Calculated properties

We ran r2SCAN meta-GGA on LuBiMg2O6 (P-1) and found that its bulk modulus K is 121 GPa.
We ran r2SCAN meta-GGA on Ag₃AsSe₄ (Pmn2₁) and found that its bulk modulus K is 35 GPa.
We ran r2SCAN meta-GGA on Bi₄Ga₅Rh₃O₁₈ (P2) and found that its bulk modulus K is 104 GPa.
We ran r2SCAN+rVV10 on CsLiAl₂Te₂S₂ (C2/m) and found that its bulk modulus K is 16 GPa.
We ran DFT (PBEsol) on La₁₁Cr₄ThN₂₀ (P4) and found that its bulk modulus K is 135 GPa.
When Sc₆Ti₂₀IrN₂₇ (Fm3̄m) is calculated with r2SCAN meta-GGA, the bulk modulus K is 275 GPa.
We ran r2SCAN meta-GGA on W₃B (Cmcm) and found that its bulk modulus K is 333 GPa.
When Ta₅B₆ (Cmmm) is calculated with r2SCAN meta-GGA, the bulk modulus K is 306 GPa.
When Cu₂Ni₃O₂(TeO₃)₂ (R3̄m) is calculated with r2SCAN+U, the bulk modulus K is 92 GPa.
We ran r2SCAN meta-GGA on Ni₃Mn₂Mo₃N₈ (Cm) and found that its bulk modulus K is 266 GPa.
We ran r2SCAN meta-GGA on Ba₂IrNbO₆ (Fm3̄m) and found that its bulk modulus K is 186 GPa.
We ran r2SCAN meta-GGA on Mn₅Ge₄O₁₈ (P4̄2₁m) and found that its bulk modulus K is 255 GPa.
When indium borate (InBO₃) (P6₃/m) is calculated with r2SCAN meta-GGA, the bulk modulus K is 170 GPa. In experiments on InBO3 (R-3c), the bulk modulus is 158 GPa (synchrotron powder XRD in a diamond anvil cell at room temperature).
When Ca5Bi3 (P63/mcm) is calculated with r2SCAN+rVV10, the bulk modulus K is 37 GPa.
When Sc₇W₃O₂₀ (P2₁2₁2) is calculated with r2SCAN+U, the bulk modulus K is 183 GPa.
When arsenic telluride (As₂Te₃) (P2₁/c) is calculated with r2SCAN+rVV10, the bulk modulus K is 20 GPa. As measured, As2Te3 (C2/m) has a bulk modulus of 24 GPa (powder, high-pressure X-ray diffraction).
When ScHf₈N₁₁ (Cm) is calculated with r2SCAN meta-GGA, the bulk modulus K is 230 GPa.
When Pt₂GaO₆ (P4₂/mnm) is calculated with r2SCAN meta-GGA, the bulk modulus K is 246 GPa.
When CsTiO2 (I-42d) is calculated with r2SCAN+U, the bulk modulus K is 52 GPa.
We ran DFT (PBEsol) on MgPt₂Al₂ (I4/mmm) and found that its bulk modulus K is 124 GPa.
We ran r2SCAN meta-GGA on Pd₂GaSn₃ (Pcca) and found that its bulk modulus K is 95 GPa.
We ran r2SCAN+rVV10 on Ag₂BeSiSeS₃ (Pc) and found that its bulk modulus K is 73 GPa.
We ran r2SCAN+rVV10 on BaTa24Re10Ge4 (P4/mmm) and found that its bulk modulus K is 177 GPa.
We ran r2SCAN meta-GGA on Ca₂Pt₈P (Amm2) and found that its bulk modulus K is 166 GPa.
We ran r2SCAN meta-GGA on cubic gadolinium pyrogermanate and found that its bulk modulus K is 211 GPa.
We ran r2SCAN meta-GGA on KBa₇Ni₉Ru₃Zn₄GeAs₁₅ (Pmm2) and found that its bulk modulus K is 62 GPa.
We ran r2SCAN+rVV10 on Sn2Te5 (C2/m) and found that its bulk modulus K is 21 GPa.
We ran r2SCAN meta-GGA on cadmium hafnate (CdHfO₃) (R3c) and found that its bulk modulus K is 187 GPa.
We ran r2SCAN meta-GGA on Cu₂SiO₃ (P6₃/m) and found that its bulk modulus K is 57 GPa.
We ran r2SCAN meta-GGA on Nb₁₃Co₁₁Ge₁₂ (Pm) and found that its bulk modulus K is 188 GPa.
We ran r2SCAN meta-GGA on HgW2Se2S2 (R-3m) and found that its bulk modulus K is 38 GPa.
We ran r2SCAN meta-GGA on Ba₄CuZn₃Si₁₉ (R3c) and found that its bulk modulus K is 73 GPa.